- TiO$_{2}$(B): GFN1-xTB (tight binding) mean atomic volume 11 Å³ per atom [measured: TiO2 (P42/mnm): volume = 10.41 Å³/atom (diffraction)]
- rock-salt LiI, -0.75% biaxial strain in the (001) plane: PBE+D3 mean atomic volume 26 Å³ per atom [measured: unstrained LiI (Fm-3m): volume = 27.00 Å³/atom (diffraction)]
- matlockite (PbFCl) in P4/nmm, #129: PET-OMAD-S (machine-learned potential) mean atomic volume 20 Å³ per atom [measured: volume = 20.40 Å³/atom (diffraction)]
- CuAu-ordered Ga$_{0.5}$Al$_{0.5}$As in P-4m2, #115, +0.8% uniaxial strain along [001]: AM05 mean atomic volume 23 Å³ per atom
- AlBP2 in P3m1, -0.5% biaxial strain in the (11-20) plane: DFT-PBE mean atomic volume 16 Å³ per atom
- Ga$_{2}$InAs$_{2}$Sb in I-4m2, #119: DFT-PBE mean atomic volume 28 Å³ per atom
- Li$_{8}$Te$_{3}$O in Pm-3m, #221: DFT-PBEsol mean atomic volume 18 Å³ per atom
- LiIrGa$_{2}$ in Fm-3m, #225: PET-OMAD-S (machine-learned potential) mean atomic volume 14 Å³ per atom [measured: volume = 13.53 Å³/atom (diffraction)]
- ordered Ga$_{0.5}$Sc$_{0.5}$N in P3m1, #156: DFT-PBEsol mean atomic volume 13 Å³ per atom
- half-Heusler TiPtGe in F-43m, at 6 GPa: PET-OMAD-S (machine-learned potential) mean atomic volume 17 Å³ per atom
- Mo$_{2}$CAl in P-6m2, #187: DFT-PBE mean atomic volume 13 Å³ per atom
- body-centered cubic Na: DFT (LDA) mean atomic volume 33 Å³ per atom [measured: volume = 37.71 Å³/atom (5 K, diffraction)]
- ordered Cd$_{0.5}$Hg$_{0.5}$S in P-4m2, #115: DFT-PBE mean atomic volume 27 Å³ per atom
- O3-NaCoO$_{2}$ in R-3m, #166: DFT-PBE mean atomic volume 10 Å³ per atom
- ordered In$_{0.5}$Ga$_{0.5}$N in R-3m, #166, -1% biaxial strain in the (0001) plane: GFN1-xTB (tight binding) mean atomic volume 12 Å³ per atom
- ordered In$_{0.5}$Al$_{0.5}$N in P3m1, #156, -1.2% biaxial strain in the (10-10) plane: DFT-PBE mean atomic volume 13 Å³ per atom